Computed values

1. La2AgCd3 (P-6m2): r2SCAN meta-GGA formation energy -0.38 eV per atom
2. Cs₂LiBiCl₆ (Fm3̄m): HSE06 hybrid DFT (remark: without LO-TO splitting) highest zone-center phonon 269 cm⁻¹
3. Mg₅SSe₄ (Immm): DFT (PBEsol) calculated smallest direct gap 1.783 eV
4. Mo4PdSi5 (P4/mmm), on the lattice of Ru4PdSi5: HSE06 hybrid DFT calculated band gap 0.00 eV
5. Al₂GeTe (I4̄2d), +1.5% shear strain between [100] and [001]: optPBE-vdW energy relative to the unstrained cell 0.698 meV/atom, shear stress 0.543 GPa
6. BaAg₂AuZn (I4mm): r2SCAN meta-GGA resistivity times mean free path, ρλ (along c) 15.91 10⁻¹⁶ Ω m²
7. Be₂Sn₂BiSb₃ (C2): r2SCAN meta-GGA volume 28.8 Å³ per atom
8. paramontroseite vanadium dioxide: optPBE-vdW calculated band gap 0.00 eV; vs expt.: VO2 (phase not stated): band gap 0.6 eV (approximate value)
9. MgZn7O8 (P3m1), -3% biaxial strain in the (0001) plane: r²SCAN+D3(BJ) mean electronic relative permittivity 4.067, long-wavelength refractive index (mean over directions) 2.017
10. Ba₂Ni₃ (P3̄m1): HSE06 hybrid DFT calculated band gap 0.00 eV
11. MgMoN2 (P63/mmc): r²SCAN+SOC volume 9.6 Å³ per atom; vs expt.: volume 9.68 Å³/atom (298 K, diffraction)
12. BaPd₂Ag₄ (I4/mmm): PET-OMAD-S (machine-learned potential) bulk modulus 93 GPa